According to r²SCAN+rVV10, Mg₂₄Zn₇MnTe₃₂ (P4̄3m) has a formation enthalpy of -0.89 eV atom⁻¹.
According to r²SCAN, Fe₃Sn₄ (C2/m) has a formation enthalpy of 0.12 eV atom⁻¹.
At the r²SCAN+U level, Fe₁₁Ga₁₃O₃₂ (P1̄) shows a formation enthalpy of -1.91 eV atom⁻¹.
At the r²SCAN+rVV10 level, Cu₂HgSiTe₃Se (Cm) shows a formation enthalpy of -0.17 eV atom⁻¹.
According to r²SCAN, Cd5ZnO6 (P31m) has a formation enthalpy of -1.25 eV atom⁻¹.
At the r²SCAN level, Lu₅Pt₃ (P6₃/mcm) shows a formation enthalpy of -1.11 eV atom⁻¹.
According to r²SCAN+U, Cu₁₆Cd₇CoO₃₂ (C2) has a formation enthalpy of -0.83 eV atom⁻¹.
According to r²SCAN+rVV10, U₂Tc (Cmmm) has a formation enthalpy of 0.04 eV atom⁻¹.
According to r²SCAN, Ba₅Nb₅O₁₇ (Immm) has a formation enthalpy of -3.17 eV atom⁻¹.
At the r²SCAN level, ThPd₅Au₂ (I4/mmm) shows a formation enthalpy of -0.58 eV atom⁻¹.
At the r²SCANh level, Ag₂CuPSe₄ (I4̄) shows a formation enthalpy of -0.21 eV atom⁻¹.
According to r²SCAN+rVV10, In₂TeS₂ (I4₁md) has a formation enthalpy of -0.62 eV atom⁻¹.
At the HSE06+D3 level, BiGeTe₃ (P3̄1m) shows a formation enthalpy of -0.17 eV atom⁻¹.
At the r²SCAN+rVV10 level, HoP (Fm-3m) shows a formation enthalpy of -1.89 eV atom⁻¹.
According to r²SCAN+rVV10, Mn₂CoB₂ (P4/mbm) has a formation enthalpy of -0.42 eV atom⁻¹.
At the HSE06 level, GaAl3N4 (Pm) shows a formation enthalpy of -1.27 eV atom⁻¹.
At the r²SCAN level, ZrSe (P4/nmm) shows a formation enthalpy of -1.40 eV atom⁻¹.
At the r²SCAN+rVV10 level, Er₅Au₂Bi (I4/mcm) shows a formation enthalpy of -0.82 eV atom⁻¹.
At the r²SCAN level, YBi2O4Br (P4/mmm) shows a formation enthalpy of -2.17 eV atom⁻¹.
According to r²SCAN, Y₁₅ZrSi₁₆ (Cmm2) has a formation enthalpy of -0.89 eV atom⁻¹.
At the r²SCAN level, Zr₃Cu₄Ga₄ (Immm) shows a formation enthalpy of -0.48 eV atom⁻¹.
At the HSE06+D3 level, Mg₂Ga₂Se₄S (P3̄m1) shows a formation enthalpy of -1.08 eV atom⁻¹.
According to r²SCAN, Ag₈Zn₄In (C2/m) has a formation enthalpy of -0.01 eV atom⁻¹.
At the r²SCAN+rVV10 level, ordered Mg₀.₅Hg₀.₅S (I4̄2d) shows a formation enthalpy of -0.92 eV atom⁻¹.
At the r²SCAN+rVV10 level, Co₃Pt₇ (C2/m) shows a formation enthalpy of -0.12 eV atom⁻¹.
According to SCAN, MgMo₂O₇ (P2₁/c) has a formation enthalpy of -2.33 eV atom⁻¹.
According to r²SCAN, SrGaGe2 (P-3m1) has a formation enthalpy of -0.46 eV atom⁻¹.
At the r²SCAN level, B2 CuZn shows a formation enthalpy of -0.11 eV atom⁻¹. When CuZn (Pm-3m) is measured, the formation enthalpy is -23.9 kJ/mol, or -0.124 eV/atom.
According to r²SCAN, Ni₇Ru (Fm3̄m) has a formation enthalpy of 0.07 eV atom⁻¹.
At the r²SCAN+rVV10 level, NaTbZnSe₃ (Cmcm) shows a formation enthalpy of -1.53 eV atom⁻¹.
According to r²SCAN, Sc₇CrHf₁₆N₁₆ (Fmmm) (spin-unpolarized) has a formation enthalpy of -1.51 eV atom⁻¹.
At the r²SCAN level, Ti₃AlB₄ (Pmmm) shows a formation enthalpy of -0.91 eV atom⁻¹.